Simulation summary

| Crystal | Symmetry | Case | Theory | Remark | Result | observed |
|---|---|---|---|---|---|---|
| bismuth manganese oxide BiMnO3 | C2/c, no. 15 | - | AM05 | - | volume 12.0 Å3/atom | - |
| diamond (C) | - | - | PBE+D3 | without LO-TO splitting | ω_max(Γ) 1306 cm-1 | highest zone-centre phonon = 1332 cm⁻¹ (diamond, single crystal, Raman) |
| monoclinic NiP2 | - | r2SCAN-optimized structure | DD-RSH-CAM | - | computed E_gap 0.90 eV | optical gap = 0.73 eV (298 K) |
| orthorhombic CuGeO3 | Pmma | - | r2SCAN+D4 | in its own antiferromagnetic order | magnetic moment per atom 0.00 μ_B/atom | - |
| sursassite (Mn2Al3Si3O11(OH)3) | - | - | r2SCAN0 | in its own antiferromagnetic order | magnetic moment per atom 0.00 μ_B/atom | - |
| hcp Zn | P63/mmc | - | PBE+D3 | - | longitudinal acoustic velocity (vL) 4.35 km s⁻¹; transverse sound velocity 2.44 km s⁻¹; characteristic Debye temperature Θ 327 K | longitudinal speed of sound = 4210 m/s (rolled), transverse speed of sound = 2.41 km/s (polycrystal, 293 K), Debye temperature = 327 K (hcp) |
| indium sulfide In6S7 | P2_1/m, no. 11 | - | BEEF-vdW | - | a 9.329 Å; length of lattice vector b 3.972 Å; length of lattice vector c 17.724 Å; β 102.34 ° | a = 9.09, b = 3.887 Å (crystal structure determination, on the paper's own axes) |
| rock-salt SrSe | - | - | PBE+D3 | - | bulk elastic modulus 45 GPa | bulk modulus = 43 GPa (NaCl type, mean cation polyhedral modulus, equals crystal's by symmetry) |
| cesium cerium cadmium selenide CsCeCdSe3 | Cmcm, no. 63 | - | PBE+D3 | - | spin contribution to the Ce magnetic moment 0.99 Bohr magnetons | - |
| Nb4AlC3 | P63/mmc | - | MS2 | - | formation energy from the elements -0.59 eV/atom | - |
| skutterudite CoAs3 | - | - | PBE0 | - | computed E_gap 1.08 eV | band gap = 0.18 eV (skutterudite, polycrystal, hot-pressed, resistivity) |
| Li2MoO3(TeO3) | P2_1/c, no. 14 | r2SCAN-optimized structure | B3LYP | - | computed minimum vertical gap between the valence and conduction bands 4.73 eV | - |
| baghdadite (Ca3ZrSi2O9) | - | - | r²SCAN | - | energy of cohesion 6.52 eV/atom | - |
| elpasolite Cs2AgBiCl6 | - | after r2SCAN+rVV10 structural relaxation | PBE0 | - | computed minimum vertical gap between the valence and conduction bands 4.52 eV | - |
| B2 HfRh | - | - | PBE0 | - | volume 17.3 Å3/atom | volume = 16.80 Å³/atom (diffraction) |
| silver chromium oxide Ag2CrO4 | Pnma, no. 62 | - | PBEsol | - | volume 13.4 Å3/atom | volume = 13.99 Å³/atom (diffraction) |
| orthorhombic GdScO3 | - | r2SCAN-optimized structure | PBEsol-1/2 | - | computed minimum vertical gap between the valence and conduction bands 4.84 eV | - |
| Cd12Ge17B8O58 | P-4 | on the r2SCAN structure | CAM-B3LYP | - | computed minimum vertical gap between the valence and conduction bands 7.14 eV | - |
| beta-RuP4 | P-1, no. 2 | - | r2SCAN0 | - | formation energy from the elements -0.67 eV/atom | - |
| zinc-blende BP | F-43m | - | LDA | - | bulk elastic modulus 176 GPa | bulk modulus = 172 GPa |
| NaVSi2O6 | C2/c | - | r2SCAN+D4 | - | a 9.628 Å; length of lattice vector b 8.679 Å; length of lattice vector c 5.280 Å; β 106.53 ° | a = 9.634, b = 8.741, c = 5.296 Å (on the paper's own axes) |
| alpha-MgH2 | P42/mnm | - | r²SCAN | - | a 4.490 Å; length of lattice vector c 3.000 Å | a = 4.517, c = 3.02 Å (tetragonal) |
| molybdenum nitride Mo2N | I4_1/amd, no. 141 | - | r2SCAN0 | - | magnetic moment per atom 0.00 μ_B/atom | - |
| rock-salt SrTe | - | - | PBE+D3 | - | formation energy from the elements -1.77 eV/atom | - |
| GdN | Fm-3m | - | r²SCAN | - | a 4.974 Å | a = 4.98 Å (rocksalt) |
| tetragonal BiOI | P4/nmm | - | HSE06 | the highest of several in any direction | LO phonon frequency at Γ 508 cm-1 | - |
| wurtzstannite Cu2CdGeS4 | - | - | r2SCAN+D3 | - | a 7.656 Å; length of lattice vector b 6.495 Å; length of lattice vector c 6.261 Å | a = 7.702, b = 6.549, c = 6.293 Å (orthorhombic wurtzite-like, diffraction, on the paper's own axes) |
| CsCl-type YAu | - | - | B3LYP | - | volume 24.1 Å3/atom | volume = 22.54 Å³/atom (diffraction) |
| Cd4As2I3 | Pa-3 | - | RPBE | - | computed minimum vertical gap between the valence and conduction bands 1.12 eV | - |
| CuAs2O4 | P4_2/mbc, no. 135 | - | r2SCAN+D3 | - | spin contribution to the Cu magnetic moment 0.69 Bohr magnetons | - |
| Hg3Se2Br2 | C2/m | - | MS2 | - | formation energy from the elements -0.36 eV/atom | - |
| Be4Si2O7(OH)2 | Cmc2_1, no. 36 | - | PBE | - | aggregate shear modulus 72.8 GPa; isotropic modulus of elasticity E 164 GPa; isotropic Poisson's ratio 0.126; C11 220 GPa; C12 13.6 GPa; C13 26.2 GPa | - |